Comparing methods with experiment: transverse speed of sound

### cubic CsPbCl3 (Pm-3m)
| source | value | notes |
|---|---|---|
| measured | 1.166 km/s | cubic perovskite, single crystal, 323 K, isotropic Hill average from single-crystal elastic constants, ultrasonic pulse |
| PBEsol | 1.549 km/s | calculated |
| r2SCAN | 1.609 km/s | calculated |
| LDA | 1.563 km/s | calculated |
| PBE+D3(BJ) | 1.618 km/s | calculated |
| PET-OMat-S (machine-learned potential) | 1.545 km/s | calculated |
| MACE-MPA-0 (machine-learned potential) | 1.591 km/s | calculated |
| PBE | 1.544 km/s | calculated |
| PET-OMAD-S (machine-learned potential) | 1.538 km/s | calculated |

### B1 RbI
| source | value | notes |
|---|---|---|
| measured | 1.198 km/s | 298 K |
| measured | 1.179 km/s | NaCl structure, polycrystal, derived from elastic constants and density, VRH average |
| measured | 1.2 km/s | at 298 K |
| AM05 | 1.18 km/s | calculated |
| rSCAN | 1.263 km/s | calculated |
| PBEsol | 1.206 km/s | calculated |
| r²SCAN+rVV10 | 1.28 km/s | calculated |
| r2SCAN | 1.26 km/s | calculated |
| PBE | 1.2 km/s | calculated |
| LDA | 1.263 km/s | calculated |
| vdW-DF3-opt2 | 1.27 km/s | calculated |

### orthorhombic Mo2C
| source | value | notes |
|---|---|---|
| measured | 3.905 km/s | polycrystal, ultrasonic pulse-echo |
| r2SCAN | 4.15 km/s | calculated |

### rock-salt SrO (Fm-3m)
| source | value | notes |
|---|---|---|
| measured | 3.43 km/s | rock salt, single crystal, 300 K, Hill average from single-crystal constants, ultrasonic pulse |
| measured | 3.435 km/s | rock salt, single crystal, 298 K, Hill average from single-crystal constants, ultrasonic pulse |
| HSE06 | 3.44 km/s | calculated |
| SevenNet-l3i5+D3(BJ) (machine-learned potential) | 3.387 km/s | calculated |
| r²SCAN, from the elastic constants | 3.46 km/s | calculated |
| LDA | 3.482 km/s | calculated |
| PBEsol | 3.42 km/s | calculated |
| PBE | 3.36 km/s | calculated |
| B3PW91 | 3.44 km/s | calculated |
| N12 | 3.407 km/s | calculated |

### half-Heusler YPtSb
| source | value | notes |
|---|---|---|
| measured | 2.512 km/s | polycrystal, 92.4% dense, ultrasonic pulse echo |
| LDA | 2.362 km/s | calculated |
| PBEsol | 2.344 km/s | calculated |
| r2SCAN | 2.365 km/s | calculated |
| SevenNet-l3i5+D3(BJ) (machine-learned potential) | 2.052 km/s | calculated |
| PBE | 2.249 km/s | calculated |
| SevenNet-l3i5 (machine-learned potential) | 2.012 km/s | calculated |
| PET-OMAD-S (machine-learned potential) | 2.329 km/s | calculated |
| r²SCAN+rVV10 | 2.388 km/s | calculated |

### kyanite (Al2SiO5)
| source | value | notes |
|---|---|---|
| measured | 5.371 km/s | polycrystal, 97.6% dense, ultrasonic pulse transmission |
| r2SCAN | 6.05 km/s | calculated |

### magnesite (MgCO3) (R-3c)
| source | value | notes |
|---|---|---|
| measured | 4.751 km/s | calcite type, 298 K, Hill average of single-crystal stiffnesses, ultrasonic pulse |
| measured | 4.75 km/s | magnesite |
| PET-OMAD-S (machine-learned potential) | 4.907 km/s | calculated |
| MACE-MPA-0 (machine-learned potential) | 4.562 km/s | calculated |
| r2SCAN | 4.87 km/s | calculated |
| PBEsol | 4.724 km/s | calculated |

### GdAlO3 perovskite
| source | value | notes |
|---|---|---|
| measured | 4.01 km/s | perovskite structure, polycrystal |
| measured | 4.02 km/s | perovskite, isotropic aggregate |
| r2SCAN | 4.06 km/s | calculated |